| formula | space group | case | method | remark | result | expt. |
|---|---|---|---|---|---|---|
| monoclinic Al3GaZn2O8 | Cm | (001) in-plane biaxial strain of +0.75% | PBE | - | energy relative to the unstrained cell 0.769 meV/atom; mean in-plane stress, positive in tension 1.767 GPa | - |
| orthorhombic V2O5 | Cmmm | - | PBE | - | density 3.702 g/cm³; mean distance to the nearest neighbour 1.820 Å; lattice constant a 3.640 Å; lattice constant b 12.31 Å; lattice constant c 3.642 Å; mean distance from the V site to its 6 nearest neighbours 1.886 Å | V2O5 (Pmmn): density 3.36 g/cm³ (293 K) |
| trigonal GaIn3Te2S2 | P3m1 | - | PBE0@PBE | - | calculated band gap 1.67 eV | - |
| ZnTe | - | +3.6% biaxial (001) strain at constant perpendicular cell length | LDA | - | mean electron mass 0.07 m_e | unstrained ZnTe (F-43m): electron mass 0.124 m_e (conduction band edge) |
| β-Si3N4 | P6_3/m | (0001) in-plane biaxial strain of -1.6% | PBEsol | - | energy relative to the unstrained cell 9.294 meV/atom; mean in-plane stress, positive in tension -9.011 GPa | - |
| NiSi | Pmmn | - | PBEsol | - | density of states within about 0.2 eV of the Fermi level 0.269 states/eV per atom; mean Fermi velocity 5.670 10⁵ m/s | - |
| monoclinic VAg3O4 | - | - | PBE | - | volume 15.3 Å³/atom | volume 14.58 Å³/atom (100 K, diffraction) |
| CuPbAlAs2 | Pmmm | - | r2SCAN | without LO-TO splitting | top optical phonon 259 cm-1 | - |
| tetragonal Sn2Al2FeMn | P-4m2 | -3.6% biaxial (001) strain at constant perpendicular cell length | AM05 | - | density of states within about 0.2 eV of the Fermi level 0.749 states/eV per atom; spin polarisation near the Fermi level -62.21 %; largest spin moment on one atom 1.773 μB; energy relative to the unstrained cell 39.88 meV/atom; mean in-plane stress, positive in tension -11.63 GPa | - |
| BiSbS3 | - | sheet, +3% biaxial strain in its plane | SCAN | - | calculated smallest direct gap 1.349 eV | - |
| α-WSi2 | - | uniaxial [100] strain of -1% | PBE+SOC | - | calculated band gap 0.00 eV | WSi2 (hexagonal, P6222): band gap 0.4 eV (film, resistivity vs temperature) |
| tetragonal Pd2BaSb2 | P4/mmm | (001) in-plane biaxial strain of -1% | PBEsol | without LO-TO splitting | top optical phonon 195 cm-1 | - |
| Cd2AsCl | R3m | +2.4% biaxial strain in the (0001) plane, other dimensions held | PET-OMAD-S (machine-learned potential) | - | lowest optical phonon at the zone centre (negative if imaginary) 17.48 cm⁻¹ | - |
| trigonal ZnSiN2 | P3m1 | uniaxial [0001] strain of -1% | LDA | - | volume 10.1 Å³/atom | - |
| tetragonal TaYO4 | I4_1md | - | PBE | - | elastic constant C13 112.2 GPa; elastic constant C33 375.5 GPa; elastic constant C44 77.46 GPa; Poisson's ratio (Hill average) 0.331; longitudinal speed of sound in a polycrystal 6.217 km/s; transverse speed of sound in a polycrystal 3.128 km/s | - |
| orthorhombic Ni2Hf3Si3 | Cmcm | (001) in-plane biaxial strain of -3% | r2SCAN | - | density of states within about 0.4 eV of the Fermi level 0.481 states/eV per atom | - |
| mitrofanovite Pt3Te4 | R-3m | - | LDA | doubtful: it includes the strain energy of another functional's geometry | energy of formation -0.32 eV/atom | - |
| trigonal SnZn2Te3 | P3m1 | - | HSE06@PBE | - | calculated smallest direct gap 1.549 eV | - |
| rhombohedral AlGa2In2N5 | R3m | uniaxial [11-20] strain of +1% | LDA | - | mean transverse strain -0.250 % | - |
| orthorhombic ZrHfO4 | Pmmn | (001) in-plane biaxial strain of -1.5% | r2SCAN | - | mean electron mass 1.07 m_e | - |
| TiMoN2O2 | C2/m | - | HSE06 | - | calculated smallest direct gap 2.638 eV | - |
| zinc-blende InP | F-43m | - | Vashishta (force field) | - | shear modulus (Hill average) 30.30 GPa; Young's modulus (Hill average) 79.76 GPa; elastic constant C11 102.2 GPa; elastic constant C12 57.35 GPa; elastic constant C44 37.07 GPa | shear modulus 33 GPa, Young's modulus 89 GPa, C11 101.1 GPa (zincblende, 300 K), C12 57.6 GPa (cubic ZnS structure), C44 45.6 GPa (zincblende, 300 K) |
| AsAlO3 | R3m | at 1.5 GPa | r2SCAN | - | hole mass (harmonic mean over directions) 1.429 m_e | - |
| In3Ga3WO12 | R3 | -1% biaxial strain in the (0001) plane | HSE06@PBE | - | calculated band gap 3.39 eV | - |